Formula, Symmetry, System, expt., Functional, Result
B2 TiRu, -, -, a = 3.06 Å, DFT-PBEsol, lattice constant a 3.045 Å; density 8.758 g/cm³; mean distance to the nearest neighbour 2.637 Å; shortest distance from Ru to its first shell of neighbours 2.637 Å; longest distance from Ru to its first shell of neighbours 2.637 Å
Pt2Co2GeSi3, Pm, -2.4% biaxial strain in the (001) plane, -, DFT-PBEsol, lattice constant a 5.163 Å; lattice constant b 3.364 Å; lattice constant c 6.066 Å; density 10.48 g/cm³; mean distance to the nearest neighbour 2.332 Å; shortest distance from Co to its first shell of neighbours 2.300 Å
CsSb₂Se₄, P-1, under biaxial strain of +1% in the (001) plane, -, DFT-PBEsol, lattice constant a 6.525 Å; lattice constant b 7.162 Å; lattice constant c 9.582 Å; density 5.434 g/cm³; mean distance to the nearest neighbour 2.715 Å; shortest distance from Cs to its first shell of neighbours 3.570 Å
SnSSe, P63mc, -, -, PBE+D3(BJ), lattice constant a 3.749 Å; lattice constant c 11.92 Å; density 5.259 g/cm³; mean distance to the nearest neighbour 2.643 Å
Ta₂W₃S₅Se₅, Cm, -, -, PBE+D3(BJ), lattice constant a 12.44 Å; lattice constant b 3.280 Å; lattice constant c 14.71 Å; density 8.497 g/cm³; mean distance to the nearest neighbour 2.463 Å; β of the conventional cell 107.1 °
TaRuRhCo, Pmmm, pressure: 5 GPa, -, DFT-PBE, lattice constant a 3.754 Å; lattice constant b 3.794 Å; lattice constant c 3.835 Å; density 13.49 g/cm³; mean distance to the nearest neighbour 2.669 Å; shortest distance from Ta to its first shell of neighbours 2.669 Å
Ti₂W₃CN₄, P3m1, under biaxial strain of -0.5% in the (0001) plane, -, DFT-PBEsol, lattice constant a 2.854 Å; lattice constant c 13.91 Å; density 12.10 g/cm³; mean distance to the nearest neighbour 2.134 Å; shortest distance from Ti to its first shell of neighbours 2.112 Å; longest distance from Ti to its first shell of neighbours 2.199 Å
PtNi₂, I4/mmm, -1.6% [110] uniaxial strain, -, DFT-PBE, lattice constant a 2.665 Å; lattice constant c 10.64 Å; density 13.74 g/cm³; mean distance to the nearest neighbour 2.520 Å; shortest distance from Ni to its first shell of neighbours 2.464 Å; longest distance from Ni to its first shell of neighbours 2.665 Å